Calculated properties

Compound; Symmetry; System; measured; Theory; Remark; Result
Pd7Al; Fm-3m; (110) surface; -; r²SCAN; -; vacuum work function 4.73 eV
Ti2HgS4; P2/m; -; -; r²SCAN; -; ΔH_f -1.27 eV/atom
(101)-oriented NiZr3 surface; Pnma; treated as non-magnetic; -; r²SCAN; -; surface energy per unit area 1.80 J/m2
(110)-oriented SnGa3Ag4Sc8 surface; P4/mmm; -; -; r²SCAN; -; surface energy per unit area 1.22 J/m2
β-yttrium trialuminide; -; -; YAl3 (P63/mmc): formation enthalpy = -185.6 kJ/mol (Calvet calorimetry); r²SCAN; -; ΔH_f -0.47 eV/atom
NiCo3Mo2Nb2Si4; P1; -; -; r²SCAN; -; "shear modulus μ 149 GPa; elastic modulus 372 GPa"
Li6Be2O5; C2; -; -; GW (G0W0 from r²SCAN); -; calculated E_g 8.65 eV
Co2Ge3Te; P21/c; -; -; r²SCAN; -; "shear modulus μ 67 GPa; elastic modulus 164 GPa"
AlGa4N5; I-4; -; Al0.2Ga0.8N (alloy, P63mc): band gap = 3.81 eV (film, photoluminescence peak); HSE06; -; calculated E_g 3.54 eV
Ag2Hf2N; R-3m; -; -; r²SCAN; -; "shear modulus μ 58 GPa; elastic modulus 153 GPa"
BeCu2GeS4; I-42m; -; -; HSE06 with spin-orbit coupling; -; calculated E_g 1.54 eV
Re5CoN2; Pmm2; -; -; r²SCAN; -; ΔH_f 0.04 eV/atom
zirconium nitride; P63/mmc; -; "ZrN (cubic rocksalt, Fm-3m): shear modulus = 157 GPa; ZrN (fcc, Fm-3m): Young's modulus = 510 GPa"; r²SCAN; -; "shear modulus μ 175 GPa; elastic modulus 427 GPa"
Mo6LaLiSe6S2; P1; -; -; r²SCAN+rVV10; -; mean atomic volume 19.8 Å^3/atom
Zr4RbN5; R-3m; -; -; r²SCAN+rVV10; -; net magnetic moment μ 0.00 Bohr magnetons per atom
Nb38TaO40; P1; -; -; r²SCAN; -; mean atomic volume 12.4 Å^3/atom
AlLaSr2O5; Ima2; -; -; HSE06; -; calculated E_g 5.53 eV
Mg11Ba6F34; P-1; -; -; r²SCAN; -; "shear modulus μ 38 GPa; elastic modulus 96 GPa"
HfZrSe3S; P3m1; (10-16) surface; -; r²SCAN; -; surface energy per unit area 0.35 J/m2
CaMg4Se5; I4/m; -; -; r²SCAN+rVV10; -; ΔH_f -1.62 eV/atom
La3AsTe3; I4132; -; -; r²SCAN+rVV10; -; ΔH_f -1.78 eV/atom
PbAs4O12; R-3; -; -; r²SCAN; -; net magnetic moment μ 0.00 Bohr magnetons per atom
InPb2Te2Br; Cmcm; -; -; HSE06; without spin-orbit coupling; calculated E_g 0.19 eV
Y3As5O12; I-43m; (211) surface; -; r²SCAN; -; surface energy per unit area 0.75 J/m2